formula, space group, case, experimental value, functional, volume [Å³ per atom]
CuNa2LiSe2, P-6m2, -, -, r2SCAN+D3(BJ)-ATM, 19.3
Na2O, P63/mmc, -, Na2O (Fm-3m): volume = 14.25 Å³/atom (diffraction), MACE-MPA-0 (machine-learned potential), 13.9
Sr2TiNbO6, P4/mmm, -2% biaxial strain in the (001) plane, -, PBE, 12.5
ordered LiTa0.5Nb0.5O3, R-3, -, -, LDA, 10.3
Ga6P2AsSb3, P3m1, -, -, PET-MAD-S 1.6 (machine-learned potential), 24.9
TiO2 (titanium dioxide), P3221, -, TiO2 (P42/mnm): volume = 10.41 Å³/atom (diffraction), rigid-ion Morse (force field), 19.2
ordered In0.75Ga0.25Se, Cmmm, "ε_[001] = -1.5%, uniaxial", -, PBEsol, 23.4
ordered Hf0.25Zr0.75O2, C2/m, under 4 GPa pressure, -, r2SCAN, 10.7
Sn2Cd3Pt3, Pm, -, -, PET-OMAD-S (machine-learned potential), 19.0
MoSiC2, P63mc, -2% (0001) biaxial strain, -, MACE-MPA-0 (machine-learned potential), 11.4
Li4AgAlSn2, C2/m, -, -, PET-OMAD-S (machine-learned potential), 19.0
ordered Mg0.5Zn0.5O, Pmmn, -, -, LDA, 9.4
Nb2Si3C5, R3m, -, -, PBEsol, 11.8
TaNbAs2, Imm2, +1% biaxial strain in the (001) plane, -, PBEsol, 17.3
Zr6HfCN6, Cm, +1.5% (100) biaxial strain, -, PET-MAD-S 1.6 (machine-learned potential), 12.5
alpha-tin, Fd-3m, -1% (001) biaxial strain, unstrained Sn (Fd-3m): volume = 34.19 Å³/atom (diffraction), PBEsol, 34.4
MoW2O9, Cmmm, +1.5% (001) biaxial strain, -, PET-OMAD-S (machine-learned potential), 15.4
ordered In0.5Al0.5P, P-4m2, -, -, PBEsol, 22.7
Ga4C3, R-3m, -, -, PBE, 12.7
ordered Mg0.25Zn0.75O, P3m1, +0.5% (0001) biaxial strain, -, r2SCAN, 11.9
ordered ZnS0.5Se0.5, P3m1, +2% (0001) biaxial strain, -, LDA, 21.1
Ta2CN, P3m1, -, -, PET-OMAD-S (machine-learned potential), 13.3
Zn5MgS3Se3, P3m1, -, -, SevenNet-0 (machine-learned potential), 22.4
Cu2O (cuprous oxide), Pn-3m, -, volume = 12.97 Å³/atom (diffraction), PBE, 13.2
WSnO5, I4mm, -, -, SevenNet-l3i5 (machine-learned potential), 19.3
MoNbSe2Te2, P3m1, -, -, rev-vdW-DF2, 23.7
ordered Ba0.5Sr0.5Hf0.5Ti0.5O3, F-43m, -, -, PBE, 13.5
ThSbTe, P4/nmm, +1.5% (001) biaxial strain, -, MACE-MPA-0 (machine-learned potential), 30.5
GaGe11, Cm, -, -, PBEsol, 18.3
Ga2SbCl, P-6m2, at 0.5 GPa, -, rev-vdW-DF2, 27.5
ordered Ta0.5Nb0.5N, Imm2, -, -, LDA, 10.5
Al3P2As, P3m1, "ε_[0001] = +1%, uniaxial", -, PBE, 21.9